{"compound": "YReB4", "space_group": "Pbam", "method": "r²SCAN", "energy of formation [eV per atom]": -0.64}
{"compound": "Na2ZrO3", "space_group": "C2/m", "measured": "Na2ZrO3 (C2/c): formation enthalpy = -1686 kJ/mol, or -2.913 eV/atom (powder, 298.15 K, hydrofluoric-acid solution calorimetry)", "method": "r²SCAN", "energy of formation [eV per atom]": -2.81}
{"compound": "Ta6Au5C4", "space_group": "R-3m", "method": "r²SCAN", "energy of formation [eV per atom]": -0.45}
{"compound": "Bi20Se3", "space_group": "P-3m1", "method": "r²SCAN+D4", "energy of formation [eV per atom]": -0.09}
{"compound": "RhPdAl2", "space_group": "Pmma", "method": "r²SCAN", "energy of formation [eV per atom]": -1.00}
{"compound": "ScSbO3", "space_group": "R3m", "method": "r²SCAN", "energy of formation [eV per atom]": -2.56}
{"compound": "PbCu7W8O32", "space_group": "C2", "method": "r²SCAN+U", "energy of formation [eV per atom]": -1.74}
{"compound": "Li3Hf9Ni3Pd5PtAl3Sn6", "space_group": "Cm", "method": "r²SCAN", "energy of formation [eV per atom]": -0.70}
{"compound": "AlTeAt", "space_group": "Pnma", "method": "r²SCAN", "energy of formation [eV per atom]": -0.57}
{"compound": "HfCoPt6", "space_group": "Fm-3m", "method": "r²SCAN", "energy of formation [eV per atom]": -0.60}
{"compound": "NbPd3Te", "space_group": "Pmmm", "method": "r²SCAN", "energy of formation [eV per atom]": -0.40}
{"compound": "Y2GaSn", "space_group": "P2_1/m", "method": "GGA-PBEsol", "energy of formation [eV per atom]": -0.79}
{"compound": "GdCuMg2Mo6O16", "space_group": "P3m1", "method": "r²SCAN+U", "energy of formation [eV per atom]": -2.18}
{"compound": "Hf2AlN MAX phase", "method": "r²SCAN", "energy of formation [eV per atom]": -1.17}
{"compound": "SrCaBN2Cl", "space_group": "Pnma", "method": "r²SCAN", "energy of formation [eV per atom]": -1.72}
{"compound": "Fe6SnGe", "space_group": "P-6m2", "method": "r²SCAN", "energy of formation [eV per atom]": 0.04}
{"compound": "Hf11N15", "space_group": "C2/m", "method": "r²SCAN", "energy of formation [eV per atom]": -1.75}
{"compound": "CsMnN2", "space_group": "Fd-3m", "method": "r²SCAN", "energy of formation [eV per atom]": -0.33}
{"compound": "YScZrPbB3N", "space_group": "P-6m2", "method": "r²SCAN", "energy of formation [eV per atom]": -1.04}
{"compound": "MnFe6Co4Al", "space_group": "Pmm2", "method": "r²SCAN", "energy of formation [eV per atom]": -0.20}
{"compound": "Mg2Ni3Pt", "space_group": "P6_3/mmc", "method": "r²SCAN", "energy of formation [eV per atom]": -0.36}
{"compound": "AgAu2TaTe4", "space_group": "P4/n", "method": "r²SCAN+rVV10", "energy of formation [eV per atom]": 0.04}
{"compound": "GaPO4", "space_group": "P2_1/c", "measured": "GaPO4 (trigonal, P3121): formation enthalpy = -1413 kJ/mol", "method": "HSE", "energy of formation [eV per atom]": -2.25}
{"compound": "CsScO2", "space_group": "I-42d", "method": "r²SCAN", "energy of formation [eV per atom]": -2.92}